DFT results

- barium titanium sulfide in P4mm: r2SCAN V/N 22.6 Å³/atom; vs lab value: BaTiS3 (P63/mmc): volume = 22.92 Å³/atom (diffraction)
- Sr2SeH2 in I4/mmm: r²SCAN+D3(BJ) V/N 19.9 Å³/atom
- cuprite copper(I) oxide, -1.5% (111) biaxial strain: PBEsol V/N 12.6 Å³/atom; vs lab value: unstrained Cu2O (Pn-3m): volume = 12.97 Å³/atom (diffraction)
- InAl3Ga2N6 in Cm: r2SCAN V/N 11.5 Å³/atom
- In3NbS4 in I-43m: r2SCAN V/N 27.6 Å³/atom
- ZnTe in P63mc: PBEsol V/N 27.9 Å³/atom; vs lab value: ZnTe (F-43m): volume = 28.22 Å³/atom (diffraction)
- Pd3Al2 in I4/mmm: PET-OMat-S (machine-learned potential) V/N 14.7 Å³/atom
- In2AlGa3Sb6 in P1: MACE-MPA-0 (machine-learned potential) V/N 31.8 Å³/atom
- Ag2Te2Se in C2/m: r2SCAN V/N 26.4 Å³/atom
- Y2ZrP3 in I4/mmm: HSE06 V/N 20.9 Å³/atom
- ScZr3O in Pm-3m: MACE-MPA-0 (machine-learned potential) V/N 18.8 Å³/atom
- MgSc2Au in P4/mmm: LDA V/N 19.6 Å³/atom
- Ba2LuAsO6 in Fm-3m: vdW-DF2 V/N 14.7 Å³/atom
- Ta4N3 in I4/mmm: HISS V/N 11.6 Å³/atom
- TiSHI in R3m: r²SCAN+D3(BJ) V/N 17.3 Å³/atom
- Zn2HfO4 in C2/m, +1% biaxial strain in the (010) plane: MACE-MPA-0+D3(BJ) (machine-learned potential) V/N 12.9 Å³/atom
- HfWCS in P-6m2: PET-MAD-S 1.6 (machine-learned potential) V/N 13.9 Å³/atom
- Mg2CdSc6In3 in C2/m, -1.2% (100) biaxial strain: PET-MAD-S 1.6 (machine-learned potential) V/N 22.0 Å³/atom
- RuCu8 in I4/mmm: HSE06 V/N 12.2 Å³/atom
- half-Heusler ScPtSb in F-43m: PBEsol V/N 21.0 Å³/atom
- Ni3Sn in P63/mmc, under uniaxial strain of -1.2% in the [1-100] direction: HSEsol+SOC V/N 12.0 Å³/atom; vs lab value: unstrained Ni3Sn (P63/mmc): volume = 12.89 Å³/atom (diffraction)
- Sr2MgCu in Cmmm: PBEsol V/N 29.8 Å³/atom
- Zr6RuIn2 in P-62m: SevenNet-l3i5 (machine-learned potential) V/N 22.2 Å³/atom
- Mg4SnGeO8 in P3m1: MACE-MPA-0 (machine-learned potential) V/N 12.0 Å³/atom
- HfSc3Ta4Ga4 in I4mm, under uniaxial strain of -4.5% in the [100] direction: PBEsol V/N 18.1 Å³/atom
- Ga2Al2B3As7 in I-4m2: PBEsol V/N 18.5 Å³/atom
- elpasolite Rb2NaInF6: PBEsol+D3 V/N 15.9 Å³/atom
- Cd2ZnSe3 in I-4m2: vdW-DF3-opt1 V/N 26.0 Å³/atom
- Ca2CdZn2Te5 in I-4m2: MS-PBEl V/N 36.5 Å³/atom
- CaRhP in P63/mmc: r2SCAN V/N 19.5 Å³/atom
- BSH in P21/m: vdW-DF3-opt1 V/N 12.8 Å³/atom
- CdAsS2Br in C2/m: r²SCAN+rVV10+SOC V/N 23.3 Å³/atom